At the HSE12s+SOC level, HfPdCuSn₂ (space group I4̄m2, #119) shows a volume of 19.3 Å³/atom.
At the LDA level, BiTeS (space group C2/m) (+1.2% uniaxial strain along [010]) shows a volume of 29.3 Å³/atom.
According to HSE06, LiCo2IO6 (space group R3) has a volume of 9.7 Å³/atom.
According to HSE06, CaMg₂La (space group Immm, #71) has a volume of 31.6 Å³/atom.
According to AM05, MgMoN2 (space group P63/mmc) (at 3 GPa) has a volume of 9.6 Å³/atom. As measured, MgMoN2 (P63/mmc) at ambient pressure has a volume of 9.68 Å³/atom (298 K, diffraction).
At the N12 level, SrAgIn (space group Imm2, #44) shows a volume of 27.0 Å³/atom.
At the r2SCAN level, Cd₃ZnO₄ (space group Pm, #6) shows a volume of 15.0 Å³/atom.
At the r2SCAN+SOC level, Ga₂Al₃P₅ (space group I4̄m2, #119) shows a volume of 20.4 Å³/atom.
According to r2SCAN+D4+SOC, La₄S₄TeSe (space group C2/m, #12) has a volume of 34.5 Å³/atom.
At the LDA level, Ga2NSb (space group P-4m2) shows a volume of 18.2 Å³/atom.
According to r2SCAN, BaSrPt (space group I4mm) has a volume of 36.5 Å³/atom.
According to PBEsol, RbMgAuSe2 (space group Cmme) has a volume of 27.4 Å³/atom.
According to r2SCAN, Cd₂SnSiP₄ (space group I4̄, #82) has a volume of 23.3 Å³/atom.
At the PBEsol level, CdIr₂Sn₂ (space group P3̄m1, #164) (biaxially strained by +3% in the (0001) plane) shows a volume of 19.8 Å³/atom.
At the r2SCAN-L level, Ta3WN4 (space group P-6m2) shows a volume of 10.8 Å³/atom.
According to OFR2, ZrZn2Ga (space group I4/mmm) has a volume of 16.6 Å³/atom.
According to PBEsol, BaPtNiAs₂ (space group I4̄m2, #119) has a volume of 20.6 Å³/atom.
According to HSE06+D3(BJ), BiAs3S2Te4 (space group R3m) has a volume of 24.8 Å³/atom.
According to HSEsol, MoS₃ (space group Imma, #74) has a volume of 18.4 Å³/atom.
According to PET-OMAD-S (machine-learned potential), CuAg (space group Fd3̄m, #227) has a volume of 14.2 Å³/atom.
According to HISS, CaSb₂ (space group P2₁/m, #11) (remark: doubtful: it relaxed to a cell whose proportions differ from the given one's by over 8%) has a volume of 29.6 Å³/atom.
According to HSE06, SrBaBr₂ (space group R3̄m, #166) has a volume of 48.0 Å³/atom.
According to CHGNet 0.3.0 (machine-learned potential), L12 VPt₃ (under uniaxial strain of +3% in the [001] direction) has a volume of 15.1 Å³/atom. In the lab, unstrained VPt3 (Pm-3m) shows a volume of 14.59 Å³/atom (diffraction).
At the vdW-DF2 level, RhPd (space group R3̄m, #166) shows a volume of 16.1 Å³/atom.
According to HSE06+D3(BJ), Ti₂SSe₂Te (space group P3m1, #156) has a volume of 20.7 Å³/atom.
According to OFR2, Ga₂AlBSb₄ (space group P3m1, #156) has a volume of 25.9 Å³/atom.
According to PBEsol, Ga₅AlAs₆ (space group C222, #21) has a volume of 22.7 Å³/atom.
At the optB88-vdW level, CuAl₅ (space group P6̄2m, #189) shows a volume of 16.0 Å³/atom.
At the r2SCAN+rVV10 level, Bi₄Te₄SeS (space group P2/m, #10) shows a volume of 32.4 Å³/atom.
At the r2SCAN+D3(BJ) level, LiZn₂GaAl (space group F222, #22) shows a volume of 17.0 Å³/atom.
At the HSE06 level, SnGeS₄ (space group Cmmm, #65) shows a volume of 21.7 Å³/atom.
According to r2SCAN, BaAg₃Ge (space group I4mm, #107) has a volume of 24.0 Å³/atom.